Band gap: theory against experiment

CsInCl3 (I4/m)
- calculated, PBE0: 3.68 eV
- calculated, DFT (PBE): 2.02 eV
- calculated, DFT (PBEsol): 1.73 eV
- calculated, HSE06 hybrid DFT: 2.98 eV
- calculated, r2SCAN meta-GGA: 2.26 eV
- expt.: 3.0 eV (optical gap, charge-ordered distorted double perovskite, 300 K, optical absorbance)
- expt.: 2.9 eV (optical gap, charge-ordered distorted double perovskite, 300 K, optical absorbance in diamond anvil cell)

hexagonal La2O3 (P-3m1)
- calculated, r2SCAN meta-GGA: 4.24 eV
- calculated, GW (G0W0 from r2SCAN): 5.68 eV
- calculated, GW (G0W0 from PBEsol): 5.41 eV
- calculated, DFT (PBE): 3.86 eV
- calculated, HSE06 hybrid DFT: 5.29 eV
- expt.: 5.7 eV

Y2Re3Si5 (P4/mnc)
- calculated, r2SCAN meta-GGA: 0.00 eV
- expt.: 0 eV (Fe3Sc2Si5 type, a metal, no gap)

Ta3Pt (Pm-3n)
- calculated, DFT (PBEsol): 0.00 eV
- calculated, r2SCAN meta-GGA: 0.00 eV
- calculated, DFT (PBE): 0.00 eV
- calculated, HSE06 hybrid DFT: 0.00 eV
- calculated, AM05: 0.00 eV
- expt.: 0 eV (A15, a metal, no gap)